Simulation summary

Calculations on L21 Fe$_{2}$VSi with r²SCAN yield a calculated bandgap energy of 0.00 eV.

With HSE06, we obtain for Hg$_{2}$P$_{3}$Cl in C2/c a calculated bandgap energy of 1.73 eV.

With r2SCAN+rVV10, we obtain for lithium oxide chloride in Pm$\bar{3}$m a calculated bandgap energy of 5.56 eV.

With HSE06, we obtain for rhenium selenide sulfide in F$\bar{4}$3m a calculated bandgap energy of 1.08 eV. Measurements on ReSeS (alloy, P-1) find an optical gap of 1.39 eV (exciton peak in optical absorption).

Calculations on Dy2S3 in Pnma with HSE06 (remark: 4f levels left out) yield a calculated bandgap energy of 1.48 eV. Measurements on it find a band gap of 1.77 eV (orthorhombic).

Calculations on BaPr3Ni4 in P21/m with r²SCAN (remark: 4f levels left out) yield a calculated bandgap energy of 0.00 eV.

With an optimally tuned hybrid with spin-orbit coupling, we obtain for TlAlO2 in R32 a calculated bandgap energy of 3.71 eV.

With GW (G0W0@r2SCAN), we obtain for rock-salt rubidium fluoride in Fm$\bar{3}$m (start: r²SCAN) a calculated bandgap energy of 9.87 eV. In experiments on RbF (Fm-3m), the band gap is 10.3 eV (rock salt, mostly low-temperature values).

With HSE06, we obtain for Na$_{2}$PdH$_{6}$ in Fm$\bar{3}$m a calculated bandgap energy of 3.78 eV.

Calculations on Cs$_{2}$LiYF$_{6}$ in Fm$\bar{3}$m with HSE06 yield a calculated bandgap energy of 9.65 eV.

With HSE06, we obtain for FeOCl-type zirconium nitride iodide a calculated bandgap energy of 2.15 eV.

With GW (G0W0@r2SCAN), we obtain for NaReN2 in P63/mmc (start: r²SCAN) a calculated bandgap energy of 1.00 eV.

With HSE06, we obtain for cubic perovskite caesium calcium fluoride a calculated bandgap energy of 9.24 eV.

With HSE06, we obtain for Th$_{3}$N$_{3}$H$_{2}$ in R3m a calculated bandgap energy of 0.00 eV.

Calculations on CaAlGeH in R-3m with HSE06 yield a calculated bandgap energy of 0.43 eV.

Calculations on Sr$_{2}$BN$_{2}$Br in R$\bar{3}$m with r²SCAN yield a calculated bandgap energy of 2.84 eV.

Calculations on stannic chloride in P2$_{1}$/c with DD-r2SCANH with spin-orbit coupling yield a calculated bandgap energy of 4.44 eV.

With DD-r2SCANH with spin-orbit coupling, we obtain for LiCu$_{2}$VSe$_{4}$ in P$\bar{4}$2m a calculated bandgap energy of 1.87 eV.

Calculations on LiCaSb in Pnma with HSE06 yield a calculated bandgap energy of 1.22 eV.

With r²SCAN, we obtain for Na$_{2}$NiO$_{2}$ in Immm a calculated bandgap energy of 1.25 eV.

Calculations on ZrAu5Al2 in P4/mmm with r²SCAN yield a calculated bandgap energy of 0.00 eV.

With PBE, we obtain for LaYCoRu$_{3}$ in P$\bar{3}$m1 (nonmagnetic calculation) a calculated bandgap energy of 0.00 eV.

With HSE06, we obtain for YBiO$_{4}$ in C2/c a calculated bandgap energy of 2.20 eV.

With PBE, we obtain for manganese aluminum in P4/nmm a calculated bandgap energy of 0.00 eV.

With DD-r2SCANH with spin-orbit coupling, we obtain for beta-lead orthophosphate in R$\bar{3}$m a calculated bandgap energy of 5.00 eV.

Calculations on Mg$_{2}$RhTaO$_{6}$ in R3 with DD-r2SCANH with spin-orbit coupling yield a calculated bandgap energy of 4.78 eV.

With r²SCAN, we obtain for BaNi$_{2}$B$_{2}$ in I4/mmm a calculated bandgap energy of 0.00 eV.

With HSE06, we obtain for ZrSi$_{2}$N$_{4}$ in P$\bar{3}$m1 a calculated bandgap energy of 1.94 eV.

With r2SCAN+rVV10, we obtain for Heusler ScCu$_{2}$Al a calculated bandgap energy of 0.00 eV.

With evGW0, we obtain for LiSiBO$_{4}$ in I$\bar{4}$ a calculated bandgap energy of 10.65 eV.

Calculations on Sc$_{2}$BBr$_{2}$ in R$\bar{3}$m with rev-vdW-DF2 yield a calculated bandgap energy of 0.00 eV.

With r²SCAN, we obtain for RbKBi$_{2}$O$_{6}$ in R3 a calculated bandgap energy of 1.71 eV.